| Crystal | Space group | Theory | Remark | Result | lab value |
|---|---|---|---|---|---|
| CeLu2Sc2Al5 | R-3m | r2SCAN | - | max. atomic moment 0.83 μB; magnetisation μ0M 0.00 T; magnitude of the spin polarization at the Fermi level 0.0 %; magnetic energy difference ΔE = E_other − EFM (lowest-energy other order) -5 meV per magnetic atom | - |
| FeCo2P | I-4 | PBE | - | max. atomic moment 2.31 μB; magnetisation μ0M 0.99 T; magnitude of the spin polarization at the Fermi level 35 %; magnetic energy difference ΔE = E_other − EFM (lowest-energy other order) 71 meV per magnetic atom | - |
| U2Ge | #62 | r2SCAN | - | max. atomic moment 1.72 μB; magnetisation μ0M 0.00 T; magnitude of the spin polarization at the Fermi level 0.0 %; magnetic energy difference ΔE = E_other − EFM (lowest-energy other order) -34 meV per magnetic atom | - |
| CrBr2 | P21/c | r2SCAN+rVV10 | - | max. atomic moment 3.54 μB; magnetisation μ0M 0.00 T; magnetic energy difference ΔE = E_other − EFM (lowest-energy other order) -2.8 meV per magnetic atom | - |
| CaCr2Se4 | Imma | r2SCAN | - | max. atomic moment 3.01 μB; magnetisation μ0M 0.44 T; magnetic energy difference ΔE = E_other − EFM (lowest-energy other order) 25 meV per magnetic atom | - |
| LiMn2CuAs2 | P-4m2 | r2SCAN | - | max. atomic moment 3.98 μB; magnetisation μ0M 0.00 T; magnetic energy difference ΔE = E_other − EFM (lowest-energy other order) -403 meV per magnetic atom | - |
| VMnAs | #129 | r2SCAN | - | max. atomic moment 3.77 μB; magnetisation μ0M 0.00 T; magnitude of the spin polarization at the Fermi level 0.0 %; magnetic energy difference ΔE = E_other − EFM (lowest-energy other order) -203 meV per magnetic atom | - |
| CsFeO2 | #15 | r2SCAN+rVV10 | - | max. atomic moment 3.37 μB; magnetisation μ0M 0.00 T; magnetic energy difference ΔE = E_other − EFM (lowest-energy other order) -351.3 meV per magnetic atom | CsFeO2 (Pbca): ordered moment 3.9 μB (for Fe, neutron powder diffraction) |
| GdNiC2 | #38 | LDA | - | max. atomic moment 6.84 μB; magnetisation μ0M 0.00 T; magnitude of the spin polarization at the Fermi level 0.0 %; magnetic energy difference ΔE = E_other − EFM (lowest-energy other order) -7 meV per magnetic atom | - |
| LiMnPdSi | #216 | r2SCAN | - | max. atomic moment 3.90 μB; magnetisation μ0M 0.90 T; magnitude of the spin polarization at the Fermi level 37 %; magnetic energy difference ΔE = E_other − EFM (lowest-energy other order) 32.6 meV per magnetic atom | - |
| K2UTaO6 | #225 | r2SCAN | - | max. atomic moment 0.90 μB; magnetisation μ0M 0.00 T; magnetic energy difference ΔE = E_other − EFM (lowest-energy other order) -1 meV per magnetic atom | - |
| CsV2O5 | P21/m | r2SCAN | - | max. atomic moment 0.42 μB; magnetisation μ0M 0.08 T; magnetic energy difference ΔE = E_other − EFM (lowest-energy other order) 4 meV per magnetic atom | - |
| RbMn2PTe | I4mm | PBEsol | - | max. atomic moment 3.13 μB; magnetisation μ0M 0.00 T; magnetic energy difference ΔE = E_other − EFM (lowest-energy other order) -143 meV per magnetic atom | - |
| LiLa4CoO8 | #65 | r2SCAN+U | - | max. atomic moment 1.70 μB; magnetisation μ0M 0.00 T; magnetic energy difference ΔE = E_other − EFM (lowest-energy other order) -6 meV per magnetic atom | - |
| Na2CdIrO4 | #10 | r2SCAN | - | max. atomic moment 0.44 μB; magnetisation μ0M 0.12 T; magnetic energy difference ΔE = E_other − EFM (lowest-energy other order) 71 meV per magnetic atom | - |
| Mn5PtGa2O12 | #71 | r2SCAN | the magnetic order is undecided | max. atomic moment 4.48 μB; magnetisation μ0M 0.53 T; magnitude of the spin polarization at the Fermi level 100 %; magnetic energy difference ΔE = E_other − EFM (lowest-energy other order) -2.3 meV per magnetic atom | - |
| CeMo2Fe10 | #71 | r2SCAN | - | max. atomic moment 2.94 μB; magnetisation μ0M 1.47 T; magnitude of the spin polarization at the Fermi level 28 % | - |
| LaMn3Cr4O12 | Im-3 | PBE | - | max. atomic moment 3.19 μB; magnetisation μ0M 0.00 T; magnetic energy difference ΔE = E_other − EFM (lowest-energy other order) -51 meV per magnetic atom | - |
| Fe3VO6 | #155 | r2SCAN+U | - | max. atomic moment 3.92 μB; magnetisation μ0M 0.00 T; magnetic energy difference ΔE = E_other − EFM (lowest-energy other order) -98 meV per magnetic atom | - |
| CoReO4 | #71 | r2SCAN+U+rVV10 | - | max. atomic moment 2.53 μB; magnetisation μ0M 0.00 T; magnetic energy difference ΔE = E_other − EFM (lowest-energy other order) -33.6 meV per magnetic atom | - |
| Heusler Rh2MnSi | - | r2SCAN | - | max. atomic moment 3.82 μB; magnetisation μ0M 1.11 T; magnitude of the spin polarization at the Fermi level 85 %; magnetic energy difference ΔE = E_other − EFM (lowest-energy other order) 32 meV per magnetic atom | - |
| MnU2N3 | #71 | r2SCAN | - | max. atomic moment 2.29 μB; magnetisation μ0M 0.23 T; magnitude of the spin polarization at the Fermi level 71 % | - |
| GdNb2Mo2H5 | I4/mmm | r2SCAN | - | max. atomic moment 6.92 μB; magnetisation μ0M 0.79 T; magnitude of the spin polarization at the Fermi level 18 %; magnetic energy difference ΔE = E_other − EFM (lowest-energy other order) 3 meV per magnetic atom | - |
| CrAsO3 | #163 | r2SCAN+U+rVV10 | - | max. atomic moment 2.37 μB; magnetisation μ0M 0.00 T; magnetic energy difference ΔE = E_other − EFM (lowest-energy other order) -110 meV per magnetic atom | - |